DFT results

At the rev-vdW-DF2 level, VSn₂S₃Te₂Se (#8) shows a magnetization M of 0.11 μ_B/atom.
According to HSE, Sc₃Co₂Ga (#123) (spin-polarized, FM) has a magnetization M of 0.21 μ_B/atom.
At the TM level, Mn6GaGe (P4/mmm) (+2% biaxial strain in the (100) plane) shows a magnetization M of 0.41 μ_B/atom.
At the HSE12s level, CoPtPdCu (#216) shows a magnetization M of 0.64 μ_B/atom.
According to LDA, CaCrBr₆ (#148) has a magnetization M of 0.25 μ_B/atom.
At the LDA level, PbMoF₆ (#149) (-1.5% uniaxial strain parallel to [0001]) shows a magnetization M of 0.25 μ_B/atom.
At the LDA (VWN) level, Cr₃Ge (#225) shows a magnetization M of 0.14 μ_B/atom.
According to r²SCAN, La2YMn4Sn4 (Immm) (remark: not the ground state) has a magnetization M of 1.51 μ_B/atom.
At the HSE level, TaMnIrNi (Pmmm) (on the lattice of VMnIrNi) shows a magnetization M of 0.68 μ_B/atom.
At the HSE level, V2Re2STe7 (P3m1) shows a magnetization M of 0.34 μ_B/atom.
At the HSE level, MnRu2Ga (R-3m) (+1.5% biaxial strain in the (10-10) plane) shows a magnetization M of 0.00 μ_B/atom.
At the HSE level, KCdCrBr₆ (#149) shows a magnetization M of 0.33 μ_B/atom.
According to HSE, MnIrCoSn (#216) has a magnetization M of 1.31 μ_B/atom.
According to r²SCAN, UMn₂Ge₂ (#139) (biaxial ε∥ = +3.6%, (001) plane) has a magnetization M of 2.11 μ_B/atom. When UMn2Ge2 (I4/mmm) is measured, the net moment is 1.2 μB/atom (roughly, at a low temperature, by pulsed-field magnetisation, on a single crystal).
At the rVV10 level, C₁₄H₁₀Cl₄FeO₂S₇ (#2) (under 4 GPa) (remark: doubtful: the cell isn't fully relaxed) shows a magnetization M of 0.13 μ_B/atom.
According to GGA-PBEsol, V₄CoSe₈ (#12) (lattice fixed to that of Ti₄CoSe₈) has a magnetization M of 0.20 μ_B/atom.